Simulation summary

Task: estimate the optB88-vdW result for Ir5V2Nb (#38) (remark: doubtful: it includes the strain energy of another functional's geometry).
Answer: E_form -0.50 eV atom⁻¹

Q: What does r²SCAN+rVV10 give for NiSc7Br12 (#148)?
A: The max. atomic spin moment ms is 0.559 μ_B.

Task: estimate the PBEsol result for a neutral vacancy on the At sublattice (site 1 of 4) in CdAt3 (#5) (supercell of 32 atoms, under cadmium-rich conditions).
Answer: formation energy 1.40 eV

Task: estimate the HSE06 result for the Gd2B3C2(010) surface (#65) (t_film = 6.8 Å) (remark: doubtful: it includes the strain energy of another functional's geometry).
Answer: surface energy 3.38 J/m^2

Task: estimate the HISS+SOC result for the (11-20) surface of VWTaC3 (P3m1) (9.2 Å film).
Answer: workfunction 4.16 eV

Q: What does LDA give for a Cd-for-In substitution in ordered BaIn0.5Ga1.5Ge2 (#115) (substituted fraction x = 1/4)?
A: The electronic density of states near the Fermi level (within about 0.4 eV) is 0.351 states/eV per atom.

Q: What does r2SCAN give for the VYGe(001) surface (#129) (t_film = 7.6 Å) (remark: doubtful)?
A: The electronic density of states near the Fermi level (within about 0.2 eV) is 1.018 states/eV per atom and the max. atomic spin moment ms is 0.013 μ_B.

Q: What does r²SCAN+SOC give for the SnCu2Sc2(100) surface (#127) (t_film = 3.5 Å)?
A: The workfunction is 3.66 eV.

Q: What does PBEsol give for Cu2Nb (#139)?
A: The θD^el is 358.6 K.

Q: What does SCAN+rVV10 give for the CdSr2O3(10-10) surface (#164) (t_film = 15.4 Å) (remark: doubtful: the cells may differ in a second way, such as a distortion that only some of them made, so their differences needn't come from the stated change)?
A: The E_vac − E_VBM is 3.72 eV.

Q: What does HSE06 give for monoclinic WMgO4?
A: The lattice constant a is 4.689 Å, the unit-cell edge length b is 5.684 Å, the cell length c is 4.927 Å, the volumetric mass density is 6.882 g/cm3, the average nearest-neighbor distance is 1.872 Å and the mean nearest-neighbour (NN) distance of magnesium for a coordination number of 6 is 2.099 Å.
Measurements on it find a = 4.689, b = 5.675, c = 4.928 Å (wolframite, powder x-ray diffraction, on the paper's own axes) and a density of 6.8 g/cm³ (monoclinic).

Q: What does r²SCAN+rVV10 give for Co2P2O7 (#14) (remark: not the ground state)?
A: The net spin moment is 0.55 μ_B/atom.